DFT results

- NbAlSr2O6 in Fm-3m, cubic, +1.5% uniaxial deformation along [111]: r2SCAN lattice constant a 7.810 Å, density 5.455 g/cm³, mean distance to the nearest neighbour 2.091 Å, shortest distance from Sr to its first shell of neighbours 2.745 Å, longest distance from Sr to its first shell of neighbours 2.786 Å, mean transverse strain -0.318 % [expt.: unstrained NbAlSr2O6 (Fm-3m): a = 7.786 Å (experimental cell edge)]
- InBi3Sb4O12 in P1: r2SCAN (remark: doubtful: two programs disagree under PBEsol) lattice constant a 5.085 Å
- Ga12Ru3Fe in Amm2, orthorhombic, biaxial ε∥ = +3.6%, (001) plane: HSE06 lattice constant a 6.884 Å, lattice constant b 9.361 Å, lattice constant c 8.894 Å, density 6.929 g/cm³, mean distance to the nearest neighbour 2.451 Å, shortest distance from Ru to its first shell of neighbours 2.381 Å
- Ge3Si11 in R3m, rhombohedral: r2SCAN lattice constant a 3.881 Å, lattice constant c 66.48 Å, density 3.027 g/cm³, mean distance to the nearest neighbour 2.364 Å
- Pb2CdS3 in Immm: r2SCAN lattice constant a 4.054 Å, lattice constant b 5.894 Å, lattice constant c 12.32 Å, density 7.029 g/cm³, mean distance to the nearest neighbour 2.803 Å
- Sn2AuCu2 in P3m1, trigonal, P = 3 GPa: r2SCAN lattice constant a 4.422 Å, lattice constant c 5.319 Å, density 10.35 g/cm³, mean distance to the nearest neighbour 2.606 Å, mean distance from the Cu site to its 11 nearest neighbours 2.782 Å
- TeSe2 in C2: r2SCAN+D3(BJ) lattice constant a 7.647 Å, lattice constant b 4.272 Å, lattice constant c 5.329 Å, density 5.448 g/cm³, mean distance to the nearest neighbour 2.481 Å, mean distance from Te to its 2 nearest neighbours 2.601 Å
- ordered Mg0.5Zn0.5O in P-3m1, trigonal, P = 5 GPa: r2SCAN lattice constant a 2.969 Å, lattice constant c 14.56 Å, density 5.452 g/cm³, mean distance to the nearest neighbour 2.094 Å, shortest distance from O to its first shell of neighbours 2.074 Å, longest distance from O to its first shell of neighbours 2.122 Å
- Cu2Ag3 in Fmmm, orthorhombic: r2SCAN lattice constant a 4.010 Å, lattice constant b 4.016 Å, lattice constant c 18.59 Å, density 9.996 g/cm³, mean distance to the nearest neighbour 2.632 Å, mean distance from Ag to its 12 nearest neighbours 2.846 Å
- Ga4Ti2Lu in I4/mmm, tetragonal: r2SCAN lattice constant a 6.641 Å, lattice constant c 5.443 Å, density 7.603 g/cm³, mean distance to the nearest neighbour 2.679 Å, shortest distance from Ga to its first shell of neighbours 2.616 Å, longest distance from Ga to its first shell of neighbours 2.898 Å [expt.: a = 6.662, c = 5.484 Å (YbMo2Al4 type)]
- TiZrHfS6 in P3m1, trigonal, -1.5% uniaxial deformation along [11-20]: rVV10 lattice constant a 3.609 Å, lattice constant c 17.42 Å, density 4.349 g/cm³, mean distance to the nearest neighbour 2.528 Å, shortest distance from Ti to its first shell of neighbours 2.474 Å, longest distance from Ti to its first shell of neighbours 2.493 Å
- CdSnSb2 in I-42d: r2SCAN lattice constant a 6.568 Å, lattice constant c 12.97 Å, density 5.633 g/cm³, mean distance to the nearest neighbour 2.830 Å, shortest distance from Cd to its first shell of neighbours 2.827 Å, longest distance from Cd to its first shell of neighbours 2.827 Å